{"formula": "α-bismuth triborate", "observed": "refractive index 1.9518 (at 589 nm, greatest principal value)", "xc": "r2SCAN0", "remark": "of the electrons alone, at long wavelengths", "refractive index": 1.76, "birefringence": 0.142}
{"formula": "monoclinic V4Ba3O13", "sg": "#15", "xc": "PBE+D3", "remark": "of the electrons alone, at long wavelengths", "refractive index": 1.87, "birefringence": 0.0575}
{"formula": "monoclinic CaV2O6 (calcium metavanadate)", "sg": "#12", "case": "at the r2SCAN+D4 geometry", "xc": "r2SCAN meta-GGA", "remark": "of the electrons alone, at long wavelengths", "refractive index": 1.93, "birefringence": 0.248}
{"formula": "rocksalt barium selenide", "sg": "#225", "case": "r2SCAN+rVV10 optimized structure", "observed": "refractive index 2.268 (cubic, at 589 nm, 298 K)", "xc": "r2SCAN+rVV10 with independent particles and r2SCAN+rVV10's gap, at 589 nm", "refractive index": 2.46, "birefringence": 0.000}
{"formula": "monazite neodymium phosphate", "case": "at the r2SCAN+D4 geometry", "observed": "refractive index 1.795 (monazite, at 589 nm, middle principal value, natural mineral)", "xc": "r2SCAN meta-GGA", "remark": "of the electrons alone, at long wavelengths", "refractive index": 1.82, "birefringence": 0.0685}
{"formula": "CdCl2-type cobalt chloride", "observed": "refractive index 1.51 (at 630 nm)", "xc": "PBE+D3", "remark": "D3 may have made this false; of the electrons alone, at long wavelengths", "refractive index": 2.76, "birefringence": 1.17}
{"formula": "BN", "sg": "F-43m", "case": "on the r2SCAN structure", "observed": "refractive index 2.117 (cubic (zincblende), at 589 nm, 300 K); BN (hexagonal layered (hBN), P63/mmc): size of the birefringence 0.9 (single crystal, at 250 nm, optically negative, imaging spectroscopic ellipsometry)", "xc": "r2SCAN with independent particles and r2SCAN's gap, at long wavelengths", "refractive index": 2.10, "birefringence": 0.000}
{"formula": "triclinic BaZnP2O7 (barium zinc pyrophosphate)", "sg": "#2", "xc": "HSEsol", "remark": "of the electrons alone, at long wavelengths", "refractive index": 1.67, "birefringence": 0.0476}
{"formula": "B1 calcium selenide", "observed": "refractive index 2.274 (B1, at 589 nm)", "xc": "PBE+D3", "remark": "of the electrons alone, at long wavelengths", "refractive index": 2.39, "birefringence": 0.000}
{"formula": "LiBaF3", "sg": "Pm-3m", "observed": "refractive index 1.64 (at 193 nm)", "xc": "revPBE+D3", "remark": "of the electrons alone, at long wavelengths", "refractive index": 1.61, "birefringence": 0.000}
{"formula": "YAG (Y3Al5O12)", "sg": "Ia-3d", "observed": "refractive index 1.83 (garnet, single crystal, at 589 nm, synthetic crystal)", "xc": "r2SCAN+D3", "remark": "of the electrons alone, at long wavelengths", "refractive index": 1.84, "birefringence": 0.000}
{"formula": "NaClO3", "sg": "P213", "observed": "refractive index 1.513 (at 656.3 nm, 298 K)", "xc": "GGA-PBE", "remark": "of the electrons alone, at long wavelengths", "refractive index": 1.53, "birefringence": 0.000}
{"formula": "parascandolaite (potassium magnesium fluoride)", "case": "r2SCAN+rVV10 optimized structure", "observed": "refractive index 1.392 (at 589 nm)", "xc": "r2SCAN meta-GGA", "remark": "of the electrons alone, at long wavelengths", "refractive index": 1.43, "birefringence": 0.000}
{"formula": "GdAlO3 perovskite", "sg": "Pnma", "xc": "DFT-LDA", "remark": "of the electrons alone, at long wavelengths", "refractive index": 2.14, "birefringence": 0.0346}
{"formula": "PbCuAsS3", "sg": "Pmn21", "xc": "DFT-LDA", "remark": "of the electrons alone, at long wavelengths", "refractive index": 3.36, "birefringence": 0.156}
{"formula": "monoclinic Ti4Sm2BaO12", "sg": "#6", "xc": "RPBE", "remark": "of the electrons alone, at long wavelengths", "refractive index": 2.37, "birefringence": 0.105}
{"formula": "monoclinic MoBi2O6", "sg": "#14", "xc": "r2SCAN+D3", "remark": "D3 may have made this false; of the electrons alone, at long wavelengths", "refractive index": 2.28, "birefringence": 0.0292}
{"formula": "bixbyite In2O3", "sg": "Ia-3", "case": "on the r2SCAN structure", "observed": "refractive index 2.043 (single crystal, at 800 nm)", "xc": "r2SCAN with independent particles and G0W0's gap, at long wavelengths", "refractive index": 1.97, "birefringence": 0.000}
{"formula": "wolframite-type MgWO4", "sg": "P2/c", "observed": "refractive index 1.988 (at 633 nm, least principal value, prism coupler)", "xc": "PBE+U", "remark": "of the electrons alone, at long wavelengths", "refractive index": 2.06, "birefringence": 0.218}
{"formula": "orthorhombic InBr (indium(I) bromide)", "sg": "#63", "xc": "revPBE+D3", "remark": "of the electrons alone, at long wavelengths", "refractive index": 2.78, "birefringence": 0.344}
{"formula": "monoclinic Li2SO4·H2O", "sg": "#4", "observed": "refractive index 1.488 (at 589 nm, greatest principal value, sodium D line), size of the birefringence 0.024 (single crystal, at 1064 nm)", "xc": "r2SCANh", "remark": "of the electrons alone, at long wavelengths", "refractive index": 1.47, "birefringence": 0.0298}
{"formula": "rock-salt SrSe", "sg": "Fm-3m", "case": "on the r2SCAN+rVV10 structure", "observed": "refractive index 2.22 (at 589 nm)", "xc": "r2SCAN+rVV10 with independent particles and r2SCAN+rVV10's gap, at long wavelengths", "refractive index": 2.24, "birefringence": 0.000}
{"formula": "cubic LiI (lithium iodide)", "sg": "#225", "case": "r2SCAN+rVV10 optimized structure", "observed": "refractive index 1.955 (at 589.3 nm)", "xc": "r2SCAN+rVV10 with independent particles and G0W0's gap, at long wavelengths", "refractive index": 1.93, "birefringence": 0.000}
{"formula": "KTaO3", "sg": "Pm-3m", "case": "on the r2SCAN+D4 structure", "observed": "refractive index 2.24 (cubic perovskite, single crystal, paraelectric phase)", "xc": "r2SCAN meta-GGA", "remark": "of the electrons alone, at long wavelengths", "refractive index": 2.21, "birefringence": 0.000}